First-principles data

triclinic ordered In0.5Ga0.5BAs2 (space group No. 1), neutral gallium-on-indium antisite defect, 32-atom cell / DFT-HSE06 / calculated largest eigenvalue gap in the neighborhood of the Fermi level 0.930 eV / calculated energy separation between the highest filled and lowest empty states 0.930 eV
monoclinic Mg2HgZn3S6 (space group No. 8) / DFT-HSE06 / calculated largest eigenvalue gap in the neighborhood of the Fermi level 2.793 eV / calculated energy separation between the highest filled and lowest empty states 2.793 eV
tetragonal ordered Mg0.75Cd0.25Te (space group No. 115) / B1WC / calculated largest eigenvalue gap in the neighborhood of the Fermi level 2.694 eV / calculated energy separation between the highest filled and lowest empty states 2.694 eV; vs experimental value: Mg0.75Cd0.25Te (alloy, F-43m): band gap = 2.8 eV (film)
monoclinic Ga4Al3N7 (space group No. 8), indium at the gallium position (site 4 of 4), 1 in 8 / evGW0@PBEsol / calculated largest eigenvalue gap in the neighborhood of the Fermi level 3.762 eV / calculated energy separation between the highest filled and lowest empty states 3.762 eV
orthorhombic ordered In0.25Ga0.75As0.25Sb0.75 (space group No. 25) / DFT-HSE06 / calculated largest eigenvalue gap in the neighborhood of the Fermi level 0.350 eV / calculated energy separation between the highest filled and lowest empty states 0.350 eV
beta-B3Si / GAM / calculated largest eigenvalue gap in the neighborhood of the Fermi level 1.366 eV / calculated energy separation between the highest filled and lowest empty states 1.366 eV; vs experimental value: band gap = 2.0 eV (diffuse reflectance)
monoclinic ordered Cd0.25Zn0.75S0.25Te0.75 (space group No. 6), neutral sulfur-on-tellurium antisite defect (site 1 of 3), 32-atom cell / DFT-HSE06 / calculated largest eigenvalue gap in the neighborhood of the Fermi level 1.676 eV / calculated energy separation between the highest filled and lowest empty states 1.676 eV
KNa2Ag3P2 (space group R-3m), neutral H interstitial, 32-atom cell / DFT-HSE06 / calculated largest eigenvalue gap in the neighborhood of the Fermi level 0.896 eV / calculated energy separation between the highest filled and lowest empty states 0.000 eV
Ruddlesden-Popper Sr2TiO4 (space group No. 139), tantalum at the titanium position, 1 in 9 / DFT-HSE06 / calculated largest eigenvalue gap in the neighborhood of the Fermi level 3.350 eV / calculated energy separation between the highest filled and lowest empty states 0.000 eV; vs experimental value: undoped Sr2TiO4 (I4/mmm): band gap = 3.52 eV (powder, 295 K, diffuse reflectance)
ordered inverse spinel Mg2TiO4, molybdenum at the titanium position, 1 in 4 / DFT-HSE06 / calculated largest eigenvalue gap in the neighborhood of the Fermi level 2.397 eV / calculated energy separation between the highest filled and lowest empty states 1.938 eV / total magnetization of the cell 2 μ_B / maximum spin magnetic moment on a single atom 1.661 μ_B
orthorhombic ordered Ge0.625Si0.375 (space group No. 38), lead at the germanium position (site 3 of 4), 1 in 20 / DD-PBE0 / calculated largest eigenvalue gap in the neighborhood of the Fermi level 0.374 eV / calculated energy separation between the highest filled and lowest empty states 0.374 eV
rhombohedral SrHgO2 (space group No. 166), neutral vacancy on the strontium sublattice, 28-atom cell / PBEsol+D3(BJ) / calculated largest eigenvalue gap in the neighborhood of the Fermi level 2.330 eV / calculated energy separation between the highest filled and lowest empty states 0.000 eV
cubic CuBC4N4 (space group No. 215), zirconium at the copper position, 1 in 4 / RS-DDH / calculated largest eigenvalue gap in the neighborhood of the Fermi level 2.753 eV / total magnetization of the cell 1 μ_B / maximum spin magnetic moment on a single atom 0.385 μ_B
orthorhombic-II HfO2, silver at the hafnium position, 25% Ag / DFT-PBEsol / calculated largest eigenvalue gap in the neighborhood of the Fermi level 2.912 eV / calculated energy separation between the highest filled and lowest empty states 0.000 eV; vs experimental value: undoped HfO2 (phase not stated): band gap = 5.9 eV
orthorhombic Ba3ZrTi2O9 (space group No. 38), sulfur at the oxygen position (next to 1 Ti), 1 in 18 / DFT (LDA) / calculated largest eigenvalue gap in the neighborhood of the Fermi level 1.788 eV / calculated energy separation between the highest filled and lowest empty states 1.788 eV
rhombohedral Cd6HgS3Te4 (space group No. 160), neutral vacancy on the tellurium sublattice (site 2 of 4), 42-atom cell / DFT-HSE06 / calculated largest eigenvalue gap in the neighborhood of the Fermi level 0.710 eV / calculated energy separation between the highest filled and lowest empty states 0.710 eV
triclinic Na2S2O7 (space group No. 2), neutral vacancy on the oxygen sublattice (site 2 of 7), 44-atom cell / TPSSh / calculated largest eigenvalue gap in the neighborhood of the Fermi level 6.172 eV / calculated energy separation between the highest filled and lowest empty states 6.172 eV
stannite Cu2HgSnSe4 (space group No. 121), boron at the tin position, 1 in 4 / DFT-HSE06 / calculated largest eigenvalue gap in the neighborhood of the Fermi level 0.489 eV / calculated energy separation between the highest filled and lowest empty states 0.000 eV; vs experimental value: undoped Cu2HgSnSe4 (tetragonal, I-42m): band gap = 0.17 eV
CaMgSn (space group P4/nmm) / r²SCANh (remark: doubtful) / calculated largest eigenvalue gap in the neighborhood of the Fermi level 0.446 eV / calculated energy separation between the highest filled and lowest empty states 0.446 eV
monoclinic ordered InP0.6As0.4 (space group No. 5) / DFT-HSE06 / calculated largest eigenvalue gap in the neighborhood of the Fermi level 1.079 eV / calculated energy separation between the highest filled and lowest empty states 1.079 eV; vs experimental value: InP0.6As0.4 (alloy, F-43m): band gap = 0.93 eV (film, 4 K, photoluminescence)
AgCd2GaS4 (space group Pmn21), C substituting for S (site 1 of 3), 1 in 16 / DFT-r2SCAN / calculated largest eigenvalue gap in the neighborhood of the Fermi level 0.634 eV / calculated energy separation between the highest filled and lowest empty states 0.402 eV; vs experimental value: undoped AgCd2GaS4 (Pmn21): band gap = 2.28 eV (single crystal, 297 K, optical absorption edge)
NaCl-type GaN, sodium at the gallium position, 1 in 27 / DFT (LDA) / calculated largest eigenvalue gap in the neighborhood of the Fermi level 0.850 eV / calculated energy separation between the highest filled and lowest empty states 0.000 eV; vs experimental value: undoped GaN (hexagonal): band gap = 3.51 eV (direct, extrapolated to 0 K)
rhombohedral ordered Ga0.75Al0.25As (space group No. 160), lead at the aluminum position (site 2 of 2), 1 in 6 / r²SCAN+rVV10 (remark: doubtful) / calculated largest eigenvalue gap in the neighborhood of the Fermi level 0.617 eV; vs experimental value: Ga0.75Al0.25As (alloy, F-43m): band gap = 1.81 eV (film, 300 K, direct, reflectivity)
monoclinic Al2O3 (space group No. 14) / evGW0@r²SCAN / calculated largest eigenvalue gap in the neighborhood of the Fermi level 7.344 eV / calculated energy separation between the highest filled and lowest empty states 7.344 eV; vs experimental value: Al2O3 (α (sapphire), R-3c): band gap = 8.8 eV